Calculated properties

Task: estimate the HSE06 hybrid DFT result for trigonal Be1 Hg1 Te3 Zn1 (P3m1).
Answer: computed band gap Eg 1.44 eV

Q: What does revTPSS give for trigonal Mg1 Sc1 Zr1 (P3m1)?
A: The E_f is 0.02 eV/atom.

Task: estimate the PBEsol+DMFT result for Mo2PtNi (Pmmm).
Answer: computed band gap Eg 0.00 eV

Q: What does PET-MAD-S 1.6 (machine-learned potential) give for triclinic As1 Sb1 Ta1 (P1)?
A: The V/N is 20.4 Å3/atom.

As measured, Cl2 Hg3 Te2 (I213) has a smallest direct gap of 2.82 eV (295 K, absorption edge).
Q: What does HSE06 hybrid DFT give for cubic Cl2 Hg3 Te2 (I2_13)?
A: The computed smallest direct gap is 2.915 eV.

Q: What does PET-OMat-S (machine-learned potential) give for CV2 (P-3m1) (+3% uniaxial strain along [0001]) (remark: without LO-TO splitting)?
A: The highest Γ-point phonon frequency is 660 cm^-1.

Task: estimate the DFT (PBEsol) result for cubic Ca1 Sn1 Sr1 (F-43m).
Answer: computed band gap Eg 0.53 eV

In the lab, unstrained Ti (P63/mmc) shows a plasma energy of 2.52 eV (Drude fit by eye to infrared optical constants).
Q: What does DFT (PBEsol) give for α-Ti (P63/mmc) (-2.4% uniaxial strain along [1-100], other dimensions held)?
A: The mean density of states in a window of roughly ±0.2 eV centred on EF is 1.123 states/eV per atom, the mean Fermi speed is 2.707 10⁵ m/s, the Drude plasma energy ħω_p averaged over directions is 3.997 eV, the (ρλ)_avg over directions is 11.05 10⁻¹⁶ Ω m², the strain-induced change in total energy is 6.172 meV per atom and the uniaxial tensile stress (negative in compression) is -4.747 GPa.

Q: What does r2SCAN meta-GGA give for hexagonal Mo1 N6 Nb5 (P-62m)?
A: The mean density of states in a window of roughly ±0.4 eV centred on EF is 0.194 states/eV per atom.

Task: estimate the PET-OMAD-S (machine-learned potential) result for 2H-ScCuO2 (P6_3/mmc) (shear strain of +1.12% between the [0001] and [11-20] directions).
Answer: strain-induced change in total energy 0.028 meV per atom and tangential stress 0.076 GPa

Task: estimate the DFT (PBEsol) result for monoclinic Al3 In1 Mg2 O8 (Cm).
Answer: V/N 9.3 Å3/atom

Task: estimate the r2SCAN-L result for hcp MoH.
Answer: mean density of states in a window of roughly ±0.4 eV centred on EF 0.497 states/eV per atom

Task: estimate the r2SCAN-L result for tetragonal Ni1 Rh2 Ta1 (P4/mmm).
Answer: V/N 14.0 Å3/atom

Q: What does vdW-DF-cx give for orthorhombic C1 Ta2 Zr1 (Cmmm)?
A: The V/N is 16.0 Å3/atom.

Q: What does r2SCAN meta-GGA give for orthorhombic Al3 Ga1 Sb4 (Amm2)?
A: The V/N is 29.3 Å3/atom.

Q: What does PBEsol+SOC give for trigonal Cd1 In2 Pt9 (P-3m1)?
A: The mean density of states in a window of roughly ±0.4 eV centred on EF is 0.782 states/eV per atom.